RbZn2GaS4 (space group C2/c) was studied in DFT-HSE06, where its calculated energy gap equals 3.52 eV. tin germanide (SnGe<sub>9</sub>) (space group P2/c) was studied in DFT-HSE06, where its calculated energy gap equals 0.49 eV. In experiments on Ge0.9Sn0.1 (alloy, Fd-3m), the smallest direct gap is 0.53 eV (film, 59 nm, 82 K, photovoltage spectroscopy). Within DFT-HSE06, Ca<sub>8</sub>Sb<sub>2</sub>Te<sub>5</sub> (space group Cmcm) is found to have a calculated energy gap of 1.64 eV. Within DFT-HSE06, SiC (space group P-6m2) is found to have a calculated energy gap of 1.62 eV. As measured, SiC (21R) has a band gap of 2.85 eV (4 K, indirect, exciton energy gap (exciton binding energy not added)).